VIr3 (P63/mmc) | optB88-vdW | volume 14.1 Å³/atom; vs experimental value: VIr3 (Pm-3m): volume 13.85 Å³/atom (diffraction)
InAu2Sb (No. 6), +1.5% axial strain in the [010] direction | rev-vdW-DF2 | volume 22.7 Å³/atom
epsilon-InSe, +1% axial strain in the [11-20] direction | HSE06+D3 | volume 30.2 Å³/atom
Ba2MgZnGe2 (No. 115) | DFT (LDA) | volume 25.5 Å³/atom
In2Al3PAs4 (No. 119), 4 GPa | DFT-r2SCAN | volume 23.2 Å³/atom
Mg3MoP4 (Pmn21), +0.5% uniaxial strain along [100] | DFT-HSE06 | volume 23.6 Å³/atom
BaLaCu2Bi2 (P-3m1) | DFT-r2SCAN | volume 28.5 Å³/atom
SrReGe (No. 129) | DFT-PBEsol (remark: doubtful) | volume 24.1 Å³/atom